DFT results

| formula | symmetry | case | theory | remark | result | observed |
|---|---|---|---|---|---|---|
| Ba1 Si2 Sr1 Zn2 | No. 99 | - | HSE06 | - | density of states within about 0.4 eV of the Fermi energy 0.093 states/eV per atom | - |
| F2 S1 Sc2 Se1 | No. 99 | (1,1) superlattice | HSE06 | - | V/N 14.4 Å³/atom | - |
| F1 I2 La1 | - | sheet, two monolayers stacked with a 180° twist, iodine above lanthanum | LDA | - | calculated Eg 2.77 eV | - |
| B1 C1 Co1 Sc1 | No. 25 | (3,3) superlattice | PBEsol | - | heat of formation -0.35 eV/atom | - |
| BaSrSe4Te2 | P21 | 2 + 2 superlattice | PBEsol | doubtful | directionally averaged hole effective mass (harmonic mean) 0.322 m0 | - |
| Ga2 Pt4 V1 Zr1 | No. 187 | (1,1) superlattice | PET-OMat-S (machine-learned potential) | - | V/N 16.8 Å³/atom | - |
| Bi1 Ge1 Se1 | No. 12 | - | r2SCAN+D3(BJ) | - | V/N 29.6 Å³/atom | - |
| In1 Nb1 O4 | No. 63 | - | r²SCAN | - | V/N 14.8 Å³/atom | In1 Nb1 O4 (P2/c): volume 11.96 Å³/atom (diffraction) |